Experiment gives Ag3VO4 (C2/c) a volume of 14.58 Å³/atom (100 K, diffraction). cubic Ag3VO4 (P-43m, cubic) was studied in AM05, where its volume equals 15 Å³/atom.
Within HSE06 hybrid DFT, BeAg2SiS4 (C2) (I-4 order) is found to have a computed band gap of 3.4 eV.